First-principles data

NaLi2MoO4 (I-42m)
functional: PET-OMat-S (machine-learned potential)
remark: doubtful: it relaxed to a cell whose proportions differ from the given one's by over 8%
mean atomic volume: 12.6 A^3/atom

HfNbCoSi2 (I-4m2)
functional: PBEsol
mean atomic volume: 15.3 A^3/atom

KCoF3 (P4/mmm), +0.75% uniaxial strain along [001]
functional: r2SCAN
mean atomic volume: 13.2 A^3/atom
lab value: unstrained KCoF3 (Pm-3m): volume = 13.49 Å³/atom (diffraction)

Ga5AlN6 (Pmm2)
functional: GFN1-xTB (tight binding)
mean atomic volume: 12.8 A^3/atom